Simulation summary

Crystal, Space group, Case, experimental value, Method, Remark, Result
trigonal MgGeN2, P3m1, -, -, GGA-PBEsol, -, volume 12 Å^3/atom
WMoTe4, P-6m2, at 3 GPa, -, HSE06@PBE, -, calculated minimum direct band gap 1.428 eV
hexagonal NbYN2S, P-6m2, uniaxial strain ∥ [0001]: +1%, -, GGA-PBEsol, -, volume 15 Å^3/atom
hexagonal NiAgCo6, P-6m2, -, -, MACE-MPA-0 (machine-learned potential), -, volume 12 Å^3/atom
SrC2-II, -, "uniaxial [001] strain of -3%, laterally clamped", -, PBE0@PBE, -, calculated energy gap 4.1 eV
orthorhombic ordered Hf0.5Ti0.5FeH, Amm2, (001) in-plane biaxial strain of +1.6%, -, GGA-PBE, -, lattice parameter a 4.262 Å; lattice parameter b 3.034 Å; unit cell dimension c 9.785 Å; ρ 8.926 g cm⁻³; average nearest-neighbor distance ⟨dNN⟩ 1.885 Å; shortest Hf–X distance (X in the first shell) 2.151 Å
tetragonal ordered Hf0.125Zr0.875N, I4/mmm, "uniaxial [100] strain of +2%, laterally clamped", -, PET-OMat-S (machine-learned potential), -, strain energy per atom 6.728 meV/atom; uniaxial stress σ (positive in tension) 8.553 GPa
monoclinic Pb2P2O7, P21/c, (001) in-plane biaxial strain of +3%, -, GGA-PBEsol, -, directionally averaged hole effective mass (harmonic mean) 1.166 m_e; strain energy per atom 4.580 meV/atom; mean in-plane stress (negative in compression) 1.774 GPa
tetragonal SnRuSr2O6, P4/mmm, -, -, GGA-PBE, not the ground state; doubtful, spin polarization ratio near the Fermi energy -30.57 %
CaPbNb2O6, P4/mmm, -, -, GGA-PBEsol, -, "near-Fermi-level density of states (DOS, window half-width ≈ 0.2 eV) 0.329 states/eV per atom; energy difference ΔE with respect to the P4mm phase 1.68 meV/atom"
monoclinic ZrGeSi2O8, P2/m, (100) in-plane biaxial strain of -1%, -, DFT-LDA, -, effective mass of electrons 0.69 m_e
trigonal TiWS3Se, P3m1, -, -, GFN1-xTB (tight binding), -, volume 17 Å^3/atom
rhombohedral AgCo3Nb2, R-3m, -, -, MACE-MPA-0 (machine-learned potential), without LO-TO splitting, maximum zone-center phonon frequency (no LO-TO splitting) 315 cm-1
Cu3Au-type Au3Pd, -, "uniaxial [001] strain of +3%, laterally clamped", -, EAM (force field), -, lowest optical-branch frequency at the BZ center (negative for an imaginary mode) 72.76 cm-1
PbO, -, two-dimensional crystal, -, GGA-PBE, -, ionisation energy 4.5 eV
wurtzite InSb, -, -, "InSb (zincblende, F-43m): bulk modulus = 48.3 GPa", DFT-LDA, -, bulk modulus B0 46 GPa
orthorhombic SeBr4, P212121, -, SeBr4 (P31c): volume = 34.18 Å³/atom (diffraction), PBE+D3(BJ), -, volume 31 Å^3/atom
monoclinic Sn2In3AuAg2, Pm, -, -, TPSS, -, "near-Fermi-level density of states (DOS, window half-width ≈ 0.2 eV) 0.347 states/eV per atom"
cubic InLi3, Fm-3m, -, -, revPBE, -, elastic stiffness coefficient c44 25.57 GPa; isotropic Poisson ratio (VRH) 0.257; longitudinal wave velocity of the polycrystalline aggregate 3.769 km s⁻¹; transverse acoustic velocity vT in polycrystalline form 2.154 km s⁻¹; Debye temperature from elastic wave velocities 266.7 K
wurtzite AlN, P63mc, "+2% uniaxial strain along [11-20], other dimensions held", "unstrained AlN (2H, P63mc): band gap = 6.2 eV (direct)", GW (G₀W₀@PBE), -, calculated minimum direct band gap 5.240 eV
orthorhombic Ta2S5, Pbam, -, -, SevenNet-l3i5+D3(BJ) (machine-learned potential), without LO-TO splitting, maximum zone-center phonon frequency (no LO-TO splitting) 450 cm-1
paramelaconite (Cu4O3), -, (001) in-plane biaxial strain of +1.2%, "unstrained Cu4O3 (I41/amd): ordered moment = 0.46 μB (single crystal, for Cu, single-crystal neutron diffraction)", DFT-LDA, -, "near-Fermi-level density of states (DOS, window half-width ≈ 0.4 eV) 0.469 states/eV per atom; spin polarization ratio near the Fermi energy 2.63 %; maximum site-projected spin moment 0.149 μB; strain energy per atom 0.597 meV/atom; mean in-plane stress (negative in compression) 1.376 GPa"
GeSb2Te4, -, "two-dimensional crystal, biaxially strained in plane by +2%", -, r²SCAN, doubtful, E_vac − E_CBM 4.5 eV
NiAs-type CrTe, -, treated as non-magnetic, -, GGA-PBE, doubtful: it includes the strain energy of another functional's geometry, energy relative to the FM-initialized state 465.6 meV per Cr atom